Computed values

In2GaAlP4 (space group P3m1), at a pressure of 4 GPa by HSE06 -> theoretical lowest direct band-gap energy E_dir 1.677 eV
Al5P3As2 (space group R3m), (0001) in-plane biaxial strain of -2.4% by r2SCAN-L -> theoretical lowest direct band-gap energy E_dir 2.476 eV
Cs3TlF4 (space group R3m), (0001) in-plane biaxial strain of +1% by evGW0@r2SCAN -> theoretical lowest direct band-gap energy E_dir 7.592 eV
InGaAl2Sb2As2 (space group Cm), [010] axis strained uniaxially by +3.6% by HSE06 -> theoretical lowest direct band-gap energy E_dir 0.954 eV, ΔE vs. the undeformed cell 9.277 meV per atom, stress along the uniaxial loading direction (positive for tension) 2.981 GPa
HfCl3Br (space group Pmn21) by rVV10 -> theoretical lowest direct band-gap energy E_dir 4.117 eV
Al3As2Sb (space group I-4m2) by PBEsol -> theoretical lowest direct band-gap energy E_dir 1.104 eV
AlN (space group F-43m), [111] axis strained uniaxially by -1.5% by HSE06 -> theoretical lowest direct band-gap energy E_dir 5.566 eV [expt.: AlN (F-43m): smallest direct gap 5.93 eV (film, spectroscopic ellipsometry)]
β-InSe, uniaxial [11-20] strain of +1%, laterally clamped by r2SCAN+D4 -> theoretical lowest direct band-gap energy E_dir 0.806 eV [expt.: InSe (P63/mmc): band gap 1.34 eV (as the energy of the lowest free exciton, at 17 K, by optical absorption, on a single crystal)]
wurtzite ZnS, (10-10) in-plane biaxial strain of -1% by MS2 -> theoretical lowest direct band-gap energy E_dir 2.612 eV [expt.: unstrained ZnS (2H, P63mc): band gap 3.91 eV (2 K, gap at Gamma)]
Y2ScAlN4 (space group Pmmm) by DD-r2SCANH -> theoretical lowest direct band-gap energy E_dir 1.538 eV
K2ZnPbO4 (space group P2/m), on the lattice of K2CdPbO4 by evGW@r2SCAN -> theoretical lowest direct band-gap energy E_dir 2.705 eV
beta-CuCNS (space group P63mc), (10-10) in-plane biaxial strain of -0.5% by optPBE-vdW -> theoretical lowest direct band-gap energy E_dir 2.245 eV [expt.: CuCNS (rhombohedral beta-CuCNS, R3m): smallest direct gap 3.84 eV (film, UV-vis absorption)]
Al4P2AsSb (space group R3m) by AK13 -> theoretical lowest direct band-gap energy E_dir 1.688 eV
Mg2In2Se3Te2 (space group P-3m1) by TASK -> theoretical lowest direct band-gap energy E_dir 2.336 eV
Sc3AlN4 (space group C2/m), (001) in-plane biaxial strain of +1.5% by B3LYP -> theoretical lowest direct band-gap energy E_dir 2.772 eV
Sr2NH (space group R3m), cell parameters taken from Ba2NH by DD-RSH-CAM -> theoretical lowest direct band-gap energy E_dir 3.253 eV